First-principles data

formula & space group & system & theory & remark & result & lab value \\
\hline
monoclinic TeAsI & No. 12 & - & vdW-DF3-opt1 & - & lowest optical phonon at the zone centre (negative if imaginary) 43.70 cm⁻¹ & - \\
rhombohedral MgCdSSe & No. 160 & constrained to the MgZnSSe lattice & HSE & - & mean electron effective mass 0.20 m_e & - \\
hexagonal FeZn$_{2}$Al$_{3}$Ga$_{3}$ intermetallic & No. 189 & - & r²SCAN & - & formation energy 0.04 eV/atom & - \\
hexagonal silicon dioxide (SiO$_{2}$) & No. 180 & - & HSE06@PBE & - & calculated smallest direct gap 7.638 eV & SiO2 (P42/mnm): optical gap 8.75 eV (single crystal, 290 K, optical absorption threshold) \\
β-MoSi2 & P6222 & +3% uniaxial strain along [0001], other dimensions held & HSE & - & calculated smallest direct gap 1.172 eV; energy relative to the unstrained cell 15.64 meV/atom; uniaxial stress, positive in tension 12.32 GPa & - \\
triclinic Al$_{4}$Te$_{4}$BrClI$_{2}$ & No. 1 & - & r2SCAN+D3(BJ) & - & formation energy -0.88 eV/atom & - \\
NbW6Al & R-3m & - & HSE & - & lowest optical phonon at the zone centre (negative if imaginary) 111.5 cm⁻¹ & - \\
orthorhombic cobalt sulfide (Co$_{2}$S) & No. 63 & external pressure of 2 GPa & r2SCAN+D3(BJ) & - & lattice constant a 3.348 Å; lattice constant b 13.39 Å; lattice constant c 3.509 Å; density 6.330 g/cm³; mean distance to the nearest neighbour 2.142 Å; shortest distance from S to its first shell of neighbours 2.136 Å & - \\
SrIrRhO6 & P312 & - & GGA-PBEsol & - & density of states within about 0.4 eV of the Fermi level 0.654 states/eV per atom; spin polarisation near the Fermi level 10.49 %; largest spin moment on one atom 0.537 μB & - \\
trigonal W$_{2}$Zr$_{2}$Se$_{3}$Te$_{5}$ & No. 156 & - & rVV10 & doubtful: it includes the strain energy of another functional's geometry & formation energy -0.44 eV/atom & - \\
orthorhombic tantalum niobium nitride (TaNbN$_{2}$) & No. 44 & biaxially strained by -1% in the (001) plane & SCAN & doubtful & hole mass (harmonic mean over directions) 0.169 m_e & - \\
tetragonal PtZn$_{8}$ intermetallic & No. 139 & under biaxial strain of +2% in the (001) plane, other dimensions fixed & r²SCAN & - & density of states within about 0.2 eV of the Fermi level 0.258 states/eV per atom; mean in-plane stress, positive in tension 4.015 GPa & - \\
orthorhombic Hf$_{4}$C$_{3}$Se & No. 65 & - & vdW-DF-C09 & doubtful: it includes the strain energy of another functional's geometry & formation energy -0.97 eV/atom & - \\
NaAg2VS3Se & Cm & - & HSE & - & formation energy -0.69 eV/atom & - \\
triclinic C$_{26}$H$_{12}$F$_{6}$P$_{2}$S$_{4}$ & No. 2 & - & PET-MAD-S 1.6+D3(BJ) (machine-learned potential) & - & volume 11.9 Å³/atom & - \\
rhombohedral mercury zinc telluride (HgZn$_{4}$Te$_{5}$) & No. 160 & - & GGA-PBEsol & - & lattice constant a 4.351 Å; lattice constant c 53.45 Å; density 6.253 g/cm³; mean distance to the nearest neighbour 2.644 Å & - \\
orthorhombic chromium diboride (CrB$_{2}$) & No. 65 & up-down-up-down spin configuration & GGA-PBEsol & - & largest spin moment on one atom 1.152 μB; energy relative to the parallel start -26.02 meV per Cr atom; density of states within about 0.4 eV of the Fermi level 0.598 states/eV per atom & CrB2 (hexagonal C32 (AlB2-type), P6/mmm): ordered moment 0.5 μB (single crystal, for Cr, neutron scattering) \\
Fe2B & I4/mcm & +2.4% biaxial strain in the (001) plane & GGA-PBEsol & - & strain normal to the (001) plane -1.412 % & - \\
trigonal MgPd$_{3}$Cu$_{2}$ intermetallic & No. 164 & biaxially strained by +1.5% in the (10$\bar{1}$0) plane & r²SCAN & - & lattice constant c 5.326 Å; density 9.242 g/cm³; mean distance to the nearest neighbour 2.603 Å; shortest distance from Cu to its first shell of neighbours 2.596 Å; longest distance from Cu to its first shell of neighbours 2.716 Å; strain normal to the (10-10) plane -1.343 % & - \\
trigonal Ga$_{2}$Sb$_{4}$N$_{3}$P$_{3}$ & No. 156 & - & r2SCAN+rVV10 & - & density of states within about 0.4 eV of the Fermi level 0.355 states/eV per atom & - \\
B2 CoFe & No. 221 & +1.6% strain along [001], no Poisson relaxation & rVV10 & - & density of states within about 0.2 eV of the Fermi level 0.810 states/eV per atom; mean Fermi velocity 3.678 10⁵ m/s; spin polarisation near the Fermi level -60.64 %; largest spin moment on one atom 2.801 μB; magnetocrystalline anisotropy (positive for an easy axis) 0.018 meV/atom; magnetocrystalline anisotropy per volume (positive for an easy axis) 0.247 MJ/m³ & unstrained Fe0.5Co0.5 (alloy): magnetic anisotropy constant -0.0068 MJ/m³ (293 K, K1); unstrained CoFe (CuZn type, Pm-3m): ordered moment 3 μB (for Fe, ordered state) \\
monoclinic lutetium scandium tantalum oxide (LuScTa$_{2}$O$_{8}$) & No. 3 & - & LAK & doubtful & hole mass (harmonic mean over directions) 2.264 m_e & - \\
GePt2S4Se2 & P3m1 & on the lattice of SnPt2S4Se2 & rev-vdW-DF2 & - & reflectance at 589 nm 48.69 %; refractive index at 589 nm 3.878; extinction coefficient at 589 nm 2.537; refractive index at 193 nm 1.779; extinction coefficient at 193 nm 2.053 & - \\
cubic cesium chromium bromide (Cs$_{2}$CrBr$_{6}$) & No. 225 & - & GGA-PBEsol & - & volume 32.1 Å³/atom & - \\
CdHfF6 & P4/mmm & -2.25% biaxial strain in the (001) plane & SevenNet-0+D3(BJ) (machine-learned potential) & - & energy relative to the unstrained cell 14.96 meV/atom; mean in-plane stress, positive in tension -5.373 GPa & - \\
rhombohedral ruthenium cobalt nickel silicide (RuCoNi$_{2}$Si$_{8}$) & No. 166 & external pressure of 9 GPa & r²SCAN & - & change in volume -4.334 % & - \\
tetragonal PdZn$_{8}$ intermetallic & No. 139 & - & MACE-MPA-0 (machine-learned potential) & - & lowest optical phonon at the zone centre (negative if imaginary) 76.54 cm⁻¹ & - \\
monoclinic yttrium palladium oxide (Y$_{4}$PdO$_{7}$) & No. 12 & - & SevenNet-0 (machine-learned potential) & - & bulk modulus 125 GPa & - \\
BeHg3S4 & P-43m & - & DSH & - & onset of strong absorption (10 per μm) 2.719 eV; reflectance at 589 nm 24.34 %; refractive index at 589 nm 2.917; extinction coefficient at 589 nm 0.282; refractive index at 193 nm 2.725; extinction coefficient at 193 nm 1.215 & - \\
tetragonal Rb$_{2}$GeBr$_{4}$ & No. 139 & - & GGA-PBEsol & - & hole mass (harmonic mean over directions) 0.140 m_e; shear modulus (Hill average) 7.93 GPa; Young's modulus (Hill average) 20.82 GPa; elastic constant C11 44.43 GPa; elastic constant C12 4.64 GPa & - \\
orthorhombic aluminum tetraoxycarbide (Al$_{4}$CO$_{4}$) & No. 36 & - & evGW0@r2SCAN & - & calculated band gap 6.36 eV & - \\
H2Ca2O3 & P-3m1 & -1.6% uniaxial strain along [11-20] & ωB97X & - & onset of strong absorption (10 per μm) 11.26 eV; reflectance at 589 nm 4.091 %; refractive index at 589 nm 1.507; extinction coefficient at 589 nm 0.000; refractive index at 193 nm 1.571; extinction coefficient at 193 nm 0.000 & - \\